First-principles data

| Formula | Symmetry | Case | experiment | Functional | Result |
|---|---|---|---|---|---|
| hexagonal YB₃C₃ | P6₃22, No. 182 | - | - | hybrid DFT (HSE06) | cell volume per atom 11 Å³/atom |
| tetragonal LiBS₂ | I-42d, No. 122 | - | - | DFT (r2SCAN) | crystal density 2.30 g/cm³; energy above the lowest-energy combination of other phases 3 meV atom⁻¹; cohesive energy (E_coh) 4.34 eV atom⁻¹ |
| Mg23SnN16 | P1 | - | - | r2SCANh | net magnetization 0.0 μ_B/atom |
| trigonal gallium boride (GaB₆) | P-3m1, No. 164 | - | - | DFT (r2SCAN) | crystal density 3.39 g/cm³; energy above the lowest-energy combination of other phases 326 meV atom⁻¹; cohesive energy (E_coh) 5.39 eV atom⁻¹; density of states at the Fermi energy 0.11 per eV per atom |
| tetragonal tantalum niobium carbide (TaNb₂C₃) | I4/mmm, No. 139 | (0 0 1)-oriented surface | - | DFT (r2SCAN) | ΔE_ads of undissociated H₂O at the r²SCAN level -0.67 eV |
| rhombohedral iron molybdenum oxide (Fe₂Mo₃O₁₂) | R-3c, No. 167 | element: Li | - | r2SCAN+U | average binding energy per Li atom in the voids 2.97 eV; mean lithium intercalation potential 2.97 V; volume expansion upon Li insertion -7.7 %; number of Li atoms inserted per formula unit 1; decomposition energy after filling with lithium (negative if stable) 20 meV atom⁻¹ |
| orthorhombic hafnium telluride (HfTe₄) | Cccm, No. 66 | - | - | hybrid DFT (HSE06) | theoretical lowest direct bandgap 0.50 eV; theoretical band gap with SOC 0.23 eV |
| CsSc4Ir12Zn2Sn2 | I4/mmm | - | - | DFT (r2SCAN) | heat of formation -0.5 eV atom⁻¹ |
| tetragonal lithium copper oxide (LiCuO) | I4/mmm, No. 139 | - | volume 11.50 Å³/atom (diffraction) | HSEsol | cell volume per atom 11 Å³/atom |
| triclinic sodium manganese tungsten oxide (NaMnW₂O₈) | P-1, No. 2 | - | - | DFT (r2SCAN) | ΔG_OH* 1.10 eV; η_OER 0.51 V; Gibbs free energy change for converting adsorbed OH to adsorbed O 1.74 eV; absolute difference between 1.6 eV and the free energy change of the OH-to-O step 0.14 eV |
| orthorhombic cadmium beryllium selenide (CdBe₃Se₄) | Pna2₁, No. 33 | - | - | hybrid DFT (HSE06) | theoretical band gap 3.7 eV |
| monoclinic barium copper silicide (Ba₂Cu₅Si₂) | C2/m, No. 12 | (1 0 -1)-oriented surface | - | DFT (r2SCAN) | surface energy per unit area 0.9 J/m^2 |